First-principles data

At the r²SCAN+U level, VZnSiO4 [Imma, No. 74] shows a largest atomic moment of 2.16 μB, a magnetisation of 0.00 T and a lead of parallel spins over the best other order of -215.5 meV per magnetic atom.
According to DFT-r2SCAN, VFe2B2 [Pmm2] has a density of 6.58 g/cm³, an energy above competing phases of 45 meV/atom, a cohesive energy of 5.75 eV/atom and a states at Fermi level of 0.32 per eV per atom.
According to DFT-HSE06, Lu2PbF8 [Cm, No. 8] has a calculated least direct gap of 7.37 eV, a calculated band gap with spin-orbit coupling of 6.61 eV, a density of 7.95 g/cm³ and an energy above competing phases of 5 meV/atom.
At the DFT-PBE level, VTaYB6 [P6mm, No. 183] shows a net moment of 0.00 μB per atom.
According to r²SCAN+U, lithium cobalt phosphate [Cc, No. 9] has a density of 3.16 g/cm³.
At the DFT-r2SCAN level, Pa2CuO6 [Immm, No. 71] shows a density of 7.74 g/cm³ and a cohesive energy of 6.82 eV/atom.
According to DFT-PBE, Co2TiSc2 [I4/mmm, No. 139] has a volume of 16.6 Å³ per atom.
According to r²SCAN+rVV10, RbKO [Pnma] has a volume of 20.7 Å³ per atom.
At the DFT-r2SCAN level, WCaSr2O6 [C2/m, No. 12] shows a volume of 13.9 Å³ per atom. Experiment gives WCaSr2O6 (P21/c) a volume of 13.84 Å³/atom (293 K, diffraction).
According to DFT-PBE, LiLaSbAs [P4/nmm] has a density of 5.89 g/cm³, a cohesive energy of 3.88 eV/atom and a states at Fermi level of 0.11 per eV per atom.
At the AFQMC on cohesion (with the RPA's size correction) level, LiSiN [P63mc, No. 186] shows a cohesive energy by AFQMC of 4.40 eV per atom and a share of the cohesive energy that comes from correlation of 43 %.
At the r²SCAN+rVV10 level, bismuth(III) oxide [Cm, No. 8] shows a volume of 18.3 Å³ per atom. As measured, Bi2O3 (P-421c) has a volume of 16.91 Å³/atom (diffraction).
At the DFT-PBE level, copper thiochromite [Pnnm, No. 58] shows a net moment of 0.00 μB per atom. In experiments on CuCr2S4 (spinel, Fd-3m), the saturation moment per atom is 0.657 μB (4.5 K).
At the a learned potential level, Fe2SbO6 [P42nm, No. 102] shows a height above the crystal of the lowest other structure that a search finds, as a learned potential alone relaxes both of -6 meV per atom.
At the DFT-r2SCAN level, Mn3Ta3C [I41md, No. 109] shows a density of 12.21 g/cm³, an energy above competing phases of 20 meV/atom, a cohesive energy of 6.20 eV/atom and a states at Fermi level of 0.37 per eV per atom.
According to HSEsol, Al2Zn3Te6 [P1, No. 1] has a net moment of 0.00 μB per atom.